| Formula | Space group | expt. | Functional | Bulk elastic modulus [GPa] |
|---|---|---|---|---|
| tetragonal AgNi | P4/mmm | - | PET-OMat-S (machine-learned potential) | 132 |
| monoclinic In2Lu3P5 | C2/m | - | SevenNet-l3i5 (machine-learned potential) | 89 |
| rhombohedral Ag5AlSc2 | R-3m | - | PET-OMat-S (machine-learned potential) | 89 |
| tetragonal niobium monoarsenide (NbAs) | I41md | bulk modulus = 180 GPa (tetragonal, high-pressure XRD) | DFT-PBE | 159 |